DFT results

C₁₄H₁₂N₄S₂F₂ (P-1); G0W0 with the Bethe-Salpeter equation (from r²SCAN); computed optical gap by G0W0 and the Bethe-Salpeter equation: 3.93 eV; energy of the lowest direct exciton by G0W0 and the Bethe-Salpeter equation: 3.94 eV; computed binding energy of the exciton that the optical gap counts: 1.30 eV; binding energy of the lowest singlet exciton on G0W0's levels: 1.30 eV
Cu₂ZnSnSe₂S₂ (001) surface (Fmm2); r2SCAN; surface energy: 0.4 J/m²
BaMgF₄ (barium magnesium fluoride) (Cmc2₁); r2SCAN; formation energy: -4.0 eV per atom
CdZnSe₂ (001) surface (P-4m2); r²SCAN+rVV10; surface energy: 0.6 J/m²
6H-SrMnO3 (P63/mmc); r2SCAN; computed band gap: 2.0 eV; vs measured: SrMnO3 (4H hexagonal perovskite, P63/mmc): band gap 2.5 eV (film, UV-Vis transmission)
trigonal Se (P3121); diffusion Monte Carlo on cohesion (with LDA's fixed nodes); cohesive energy by diffusion Monte Carlo: 2.47 eV per atom; vs measured: cohesive energy 227.2 kJ/mol (sublimation enthalpy at 298 K)
As2O5 (P212121); r2SCAN; shear modulus: 44 GPa; Young's modulus: 114 GPa
Sr₃Al₃N₅ (P-1); r2SCAN; formation energy: -1.3 eV per atom
InAsTe3 (P21/m); vdW-DF-cx; density: 6.54 g/cm³; energy above competing phases: 3 meV/atom; states at Fermi level: 0.13 per eV per atom
AlB2-type scandium diboride (P6/mmm); r2SCAN; formation energy: -0.9 eV per atom; vs measured: formation enthalpy -63.3 kcal/mol, or -0.915 eV/atom (298 K)
TlSe-type indium monotelluride; r2SCAN; magnetic moment: 0.0 μB per atom
Na₂BaTa₂O₇ (001) surface (I4/mmm); r2SCAN; surface energy: 0.5 J/m²
Ga2VSe4 (P-3m1); derived from the RPA on the spins' coupling (on r²SCAN+U's orbitals); lead of the best antiparallel order over parallel spins by the RPA: 27 meV per magnetic atom
ZrGeO4 (I41/a); AFQMC on cohesion (against r²SCAN); correction by AFQMC to the cohesive energy: 0.10 eV per atom
GeSi₇ (310) surface (P-43m); r²SCAN+rVV10; surface energy: 1.6 J/m²
HgWO₄ (mercury(II) tungstate) (C2/c); AFQMC on cohesion (with the RPA's size correction); cohesive energy by AFQMC: 5.054 eV per atom; share of the cohesive energy that comes from correlation: 54 %
Sb2TeSe2 (C2/m); r2SCAN; shear modulus: 12 GPa; Young's modulus: 29 GPa
Cu3SbSe4 (I-42m); r2SCAN; bulk modulus: 65 GPa
Al3Si2P3 (R3m); r2SCAN; density: 2.32 g/cm³; energy above competing phases: 166 meV/atom; cohesive energy: 4.18 eV/atom
SiPN₃ (Pmn2₁); diffusion Monte Carlo on cohesion (with LDA's fixed nodes, against r²SCAN); correction by diffusion Monte Carlo to the cohesive energy: 0.04 eV per atom
Cu₂Sn (P6₃/mmc); r2SCAN; magnetic moment: 0.0 μB per atom
LaNb₇O₁₂ (P2₁/c); HSE06; computed band gap: 1.2 eV
Ba4Bi2O9 (P63/mmc); r2SCAN; formation energy: -2.1 eV per atom
BaIn6 (P4/nbm), (210) surface; r2SCAN; surface energy: 0.6 J/m²
CaAl₂O₄ (monocalcium aluminate) (P2₁/m); AFQMC on cohesion (against r²SCAN); correction by AFQMC to the cohesive energy: -0.06 eV per atom
Y₂OS₂ (C2/m); r2SCAN; density: 3.80 g/cm³; energy above competing phases: 85 meV/atom; cohesive energy: 6.27 eV/atom
MgVO₃ (Cmcm); r²SCAN+U; shear modulus: 37 GPa; Young's modulus: 100 GPa
Ti₅Pd₄P₄ (100) surface (I4/m); r2SCAN; surface energy: 1.6 J/m²
V₆W₅Ir (Immm); PBEsol+DMFT at 600 K with a fixed double counting, paramagnetic; paramagnet's gap by DMFT: 0.0 eV; mass enhancement by DMFT: 1.10; electronic heat capacity coefficient γ by DMFT, per formula unit: 14.5 mJ/(mol K²); largest instantaneous local moment along one axis by DMFT: 1.78 μB; paramagnet's largest lasting local moment along one axis by DMFT: 0.10 μB
B20-type manganese monogermanide (100) surface; r2SCAN; surface energy: 1.0 J/m²
Hf₂GaSi (111) surface (P2₁/m); r2SCAN; surface energy: 1.8 J/m²
Be₂SiO₄ (beryllium silicate) (R-3); r²SCAN+rVV10; static dielectric constant: 6; vs measured: static permittivity 6.21 (phenakite)